Calculated properties

crystal; symmetry; system; theory; remark; result; experiment
ScYCa4Te6; C2/m; -; PBEsol; -; V/N 29.0 Å^3/atom; -
molybdenum diarsenide; C2/m; starting from the C2 structure; r²SCAN; -; "volumetric mass density 8.013 g cm⁻³; nearest-neighbor distance averaged over all atoms 2.545 Å; lattice parameter along the a axis 9.072 Å; unit-cell edge length b 3.327 Å; lattice parameter c 7.745 Å; conventional-cell β 119.4 °"; a = 9.064, b = 3.295, c = 7.715 Å (on the paper's own axes)
Sn5Ni4Ge3; P-43m; -; r²SCAN; without LO-TO splitting; highest Γ-point phonon frequency 218 cm-1; -
As2S2Se; R-3m; on the lattice of Sb2S2Se; HSE06+D3; -; theoretical E_gap 0.78 eV; unstrained As2S2Se (amorphous): optical gap 2.1 eV
RbKBr2; R-3m; -; PET-OMat-S (machine-learned potential); -; V/N 40.5 Å^3/atom; -
CuPt2Hf; P4/mmm; -; HSE06; -; frequency of the lowest Γ-point optical mode (negative values denote imaginary frequencies) 101.6 cm-1; -
NiRhCaSi2; I-4m2; ε_[110] = +2.4%, uniaxial; vdW-DF3-opt2; -; V/N 16.0 Å^3/atom; -
Sn7Si; R3m; +1.5% biaxial strain in the (11-20) plane, other dimensions held; r²SCAN; -; "N(E) within ~0.2 eV of E_F 0.051 states/eV per atom; strain energy 5.152 meV/atom; mean in-plane normal stress in the tension-positive convention 1.576 GPa"; -
Ti4CN2; I4/mmm; -; PBEsol; doubtful: two programs disagree under PBEsol; C11 461.2 GPa; -
CaIn2O4; Fd-3m; -; HSE06; -; frequency of the lowest Γ-point optical mode (negative values denote imaginary frequencies) 97.09 cm-1; -
germanium tetrabromide; I-42m; -; PBEsol+D3; -; V/N 30.8 Å^3/atom; GeBr4 (P21/c): volume 34.68 Å³/atom (93 K, diffraction)
aluminum monotelluride; C2/m; -; HSE06+D3(BJ); -; theoretical E_gap 1.09 eV; -
AlCsSi; P6_3/mmc; -; PET-OMAD-S (machine-learned potential); -; V/N 31.7 Å^3/atom; -
RhAsSe; P2_13; -; r²SCAN; -; theoretical smallest valence-to-conduction band gap at the same k-point 1.554 eV; -
ZnNiLa2C; P4/mmm; -; HSE06; -; theoretical E_gap 0.00 eV; -
Cu5AgPt4; Pmmm; -; HISS; -; V/N 13.8 Å^3/atom; -
3R-MoS2; R3m; at 4 GPa; DD-RSH-CAM; -; theoretical E_gap 1.11 eV; -
Mg2SrSb2; I4/mmm; in the unit cell of SrMg2Bi2; HSE06; -; "strong-absorption onset (α = 10 μm⁻¹) 2.138 eV; reflectance (589 nm) 38.82 %; index of refraction n for 589 nm light 4.264; imaginary refractive index (589 nm) 0.409; index of refraction n for 193 nm light 0.968; imaginary refractive index (193 nm) 2.135"; -
RuWVTa; P4mm; ε_[110] = -1.5%, uniaxial; r²SCAN; without LO-TO splitting; highest Γ-point phonon frequency 308 cm-1; -
Fr6Se2IBr; P-6m2; -1% biaxial strain in the (0001) plane; HSE06; -; theoretical E_gap 2.17 eV; -
Mg2NiAg3; R-3m; on the lattice of Mg2NiCu3; HSE06; without LO-TO splitting; highest Γ-point phonon frequency 436 cm-1; -
AlGaIn2Sb3As; P1; (001) in-plane biaxial strain of -2%; HSE06; -; "theoretical smallest valence-to-conduction band gap at the same k-point 0.894 eV; strain energy 6.603 meV/atom; mean in-plane normal stress in the tension-positive convention -1.831 GPa"; -
HgCs2Po2; C2/m; +1.5% strain along the [001] axis, no transverse cell relaxation; PET-MAD-S 1.6 (machine-learned potential); -; "strain energy 2.757 meV/atom; σ (uniaxial, tension positive) 0.267 GPa"; -
Rb2Fe3IrAs4; C222; -; PET-OMat-S (machine-learned potential); -; formation energy -0.32 eV atom⁻¹; -